Computed values

Compound  Space group  Case  Functional  Remark  Result  observed
Hf1 S3 Te1 Zr1  -  freestanding sheet  HSE  -  theoretical maximum gap around the Fermi energy 0.527 eV; theoretical electronic gap between occupied and empty levels 0.527 eV  -
Cs2 F1 H1  R-3m  -  GGA-PBE  -  mean atomic volume 31 Å³/atom  -
matlockite-type YOCl  -  -  GGA-PBE  -  mean atomic volume 17 Å³/atom  volume = 16.75 Å³/atom (diffraction)
Ge3Si3N8  Cc  -  GGA-PBE  -  shear modulus (VRH average) 107.9 GPa; polycrystalline Young's modulus (Hill) 272.3 GPa  -
S1 Se1 W1  Pm  freestanding sheet, 1 layer  MACE-MPA-0 (machine-learned potential)  doubtful: it includes the strain energy of another functional's geometry  formation energy per atom -0.7 eV atom⁻¹  -
MgAl2SiO6  P-3m1  Ga substituting for Mg, 1 in 4  PBE+D3(BJ)  -  substitution energy 3.2 eV  -
As1 K4 P1 Zn1(11-20) surface  R3m  14.1 Å film  GGA-PBEsol  -  electron affinity χ 2.4 eV  -
bcc Tl(111) surface  -  5.7 Å film  RPBE  doubtful: it includes the strain energy of another functional's geometry  γ<sub>surf</sub> 0.2 J/m^2  Tl (phase not stated): mean surface energy = 0.56 J/m² (553 K)
Mo2 S3 Se1  C2/m  freestanding sheet, 2 layers  rev-vdW-DF2  -  electron affinity χ 4.6 eV  -
rhombohedral GeTe(11-20) surface  -  10.4 Å film  PW91  -  ionization potential 4.7 eV  -
CaB<sub>6</sub> (calcium boride)  Pm-3m  Ca-site Sr (Sr<sub>Ca</sub>), 1 in 8  MACE-MPA-0 (machine-learned potential)  -  substitution energy -0.3 eV  -
YGaO<sub>3</sub> (yttrium gallium oxide)  R3c  -  GGA-PBEsol  -  formation energy per atom -2.8 eV atom⁻¹  -
Ge2BiSbTe5  Cm  (010) surface, 12.1 Å film  GGA-PBEsol  -  nearest-neighbor distance averaged over all atoms 2.804 Å; vertical distance between the film's topmost and bottommost nuclei 9.804 Å; minimum interatomic distance 2.743 Å  -
Cl2 Hg3 O2(001) surface  P2<sub>1</sub>/c  16.0 Å film  GGA-PBE  doubtful: the cells may differ in a second way, such as a distortion that only some of them made, so their differences needn't come from the stated change  γ<sub>surf</sub> -0.1 J/m^2  -
CaCuAlSb<sub>2</sub> (calcium copper aluminum antimonide)  P3m1  (11-20) facet, 6.6 Å film  GGA-PBE  -  electron affinity χ 3.8 eV  -
Al-In compound AlIn<sub>3</sub>  Pm-3m  -  revPBE  -  electronic density of states near the Fermi level (within about 0.4 eV) 0.493 states/eV per atom  -
TiNiGe (titanium nickel germanide)  Pnma  neutral Ti-on-Ge antisite defect (Ti<sub>Ge</sub>), 24-atom cell, from the pure elements  GGA-PBEsol  -  formation energy E<sub>f</sub> 2.9 eV  -
C2 Si1 W1  P6<sub>3</sub>mc  -  GGA-PBEsol  -  a-axis length 3.086 Å; c lattice constant 11.18 Å  -
WAs<sub>2</sub> (tungsten arsenide)  C2/m  -  GGA-PBE  -  mean atomic volume 17 Å³/atom  -
Y<sub>2</sub>CoAgSb<sub>2</sub> (yttrium cobalt silver antimonide)  R3m  -  GGA-PBEsol  -  formation energy per atom -0.7 eV atom⁻¹  -
GaAlAsSb  Pmm2  neutral Ga-on-Al antisite, 32-atom cell  GGA-PBE  -  avg. 1NN radial relaxation around the defect (+ outward, − inward) 0.004 Å; maximum host-atom displacement 0.009 Å  -
IrPdGe (iridium palladium germanide)  P4/nmm  (100) facet, 3.9 Å film  GGA-PBEsol  doubtful: it includes the strain energy of another functional's geometry  γ<sub>surf</sub> 1.7 J/m^2  -
C1 N2 Ta2 V1  Amm2  -  DFT-LDA  -  formation energy per atom -1.1 eV atom⁻¹  -
Cd1 S1 Se1 Zn1  Cm  -  GGA-PBE  -  a-axis length 15.27 Å; lattice constant b 4.102 Å; c lattice constant 9.845 Å  -